Simulation summary

orthorhombic Y4Co3Cu (Pmm2); DFT (r2SCAN) (remark: the magnetic order is undecided); largest atom-resolved magnetic moment 1.52 Bohr magnetons; saturation magnetic polarisation J_s 0.00 T; unsigned degree of spin polarisation at E_F 0.00 %
tetragonal CoGa2 (P4/mmm); DFT (r2SCAN) (remark: the magnetic order is undecided); largest atom-resolved magnetic moment 0.07 Bohr magnetons; saturation magnetic polarisation J_s 0.02 T; unsigned degree of spin polarisation at E_F 4 %; magnetic energy difference ΔE = E_other − E_FM (lowest-energy other order) 0.0 meV per magnetic atom
Ta2Mn3Ru (P63/mmc); DFT (r2SCAN); largest atom-resolved magnetic moment 2.60 Bohr magnetons; saturation magnetic polarisation J_s 0.00 T; unsigned degree of spin polarisation at E_F 0.00 %; magnetic energy difference ΔE = E_other − E_FM (lowest-energy other order) -90 meV per magnetic atom
triclinic Cu7Mn11O24 (P1); r2SCAN+U+rVV10; largest atom-resolved magnetic moment 3.40 Bohr magnetons; saturation magnetic polarisation J_s 0.97 T; unsigned degree of spin polarisation at E_F 100 %; magnetic energy difference ΔE = E_other − E_FM (lowest-energy other order) -8 meV per magnetic atom
tetragonal Mn2RhPb (I-4m2); DFT (PBEsol); largest atom-resolved magnetic moment 3.36 Bohr magnetons; saturation magnetic polarisation J_s 0.00 T; unsigned degree of spin polarisation at E_F 0.00 %; magnetic energy difference ΔE = E_other − E_FM (lowest-energy other order) -222 meV per magnetic atom
orthorhombic Ce2Cu2Hg (Cmmm); DFT (r2SCAN) (remark: the magnetic order is undecided); largest atom-resolved magnetic moment 1.03 Bohr magnetons; saturation magnetic polarisation J_s 0.25 T; unsigned degree of spin polarisation at E_F 30 %; magnetic energy difference ΔE = E_other − E_FM (lowest-energy other order) 2 meV per magnetic atom
rhombohedral MnIr2Ga4 (R-3m); DFT (r2SCAN) (remark: the magnetic order is undecided); largest atom-resolved magnetic moment 3.64 Bohr magnetons; saturation magnetic polarisation J_s 0.38 T; unsigned degree of spin polarisation at E_F 28 %; magnetic energy difference ΔE = E_other − E_FM (lowest-energy other order) 6 meV per magnetic atom
tetragonal Ba5Bi3O (I4/mcm); r2SCAN+rVV10; largest atom-resolved magnetic moment 0.22 Bohr magnetons; saturation magnetic polarisation J_s 0.00 T; magnetic energy difference ΔE = E_other − E_FM (lowest-energy other order) -7 meV per magnetic atom
rhombohedral TlNiP3O9 (R3); r2SCAN+U (remark: the magnetic order is undecided); largest atom-resolved magnetic moment 1.75 Bohr magnetons; saturation magnetic polarisation J_s 0.11 T; magnetic energy difference ΔE = E_other − E_FM (lowest-energy other order) 0.0 meV per magnetic atom
orthorhombic Fe4O5 (Cmcm); DFT (r2SCAN) (remark: the magnetic order is undecided); largest atom-resolved magnetic moment 3.68 Bohr magnetons; saturation magnetic polarisation J_s 0.58 T; unsigned degree of spin polarisation at E_F 24 %; magnetic energy difference ΔE = E_other − E_FM (lowest-energy other order) -96 meV per magnetic atom
double perovskite Sr2MnMoO6 (P21/c); r2SCAN+U; largest atom-resolved magnetic moment 4.16 Bohr magnetons; saturation magnetic polarisation J_s 0.00 T; magnetic energy difference ΔE = E_other − E_FM (lowest-energy other order) -14 meV per magnetic atom; vs experiment: ordered moment = 4.17 μB (for Mn, 1.8 K, neutron powder diffraction)
tetragonal RbCuMnSe2 (I-4m2); DFT (r2SCAN); largest atom-resolved magnetic moment 4.10 Bohr magnetons; saturation magnetic polarisation J_s 0.00 T; magnetic energy difference ΔE = E_other − E_FM (lowest-energy other order) -123 meV per magnetic atom
Cu2MnSn (Fm-3m); DFT (PBEsol); largest atom-resolved magnetic moment 3.55 Bohr magnetons; saturation magnetic polarisation J_s 0.77 T; unsigned degree of spin polarisation at E_F 32 %; magnetic energy difference ΔE = E_other − E_FM (lowest-energy other order) 78 meV per magnetic atom; vs experiment: ordered moment = 4.1 μB (Heusler, for Mn), saturation moment per atom = 1.02 μB (printed as average moment per Mn atom)
cubic Ni3In (Pm-3m); DFT (r2SCAN); largest atom-resolved magnetic moment 0.36 Bohr magnetons; saturation magnetic polarisation J_s 0.21 T; unsigned degree of spin polarisation at E_F 65 %; magnetic energy difference ΔE = E_other − E_FM (lowest-energy other order) 25 meV per magnetic atom
orthorhombic TbCrB4 (Pbam); DFT (r2SCAN) (remark: 4f moments left out); largest atom-resolved magnetic moment 1.68 Bohr magnetons; saturation magnetic polarisation J_s 0.00 T; unsigned degree of spin polarisation at E_F 0.00 %; magnetic energy difference ΔE = E_other − E_FM (lowest-energy other order) -227 meV per magnetic atom
monoclinic TlCr3O8 (C2/m); r2SCAN+U; largest atom-resolved magnetic moment 2.30 Bohr magnetons; saturation magnetic polarisation J_s 0.00 T; magnetic energy difference ΔE = E_other − E_FM (lowest-energy other order) -6 meV per magnetic atom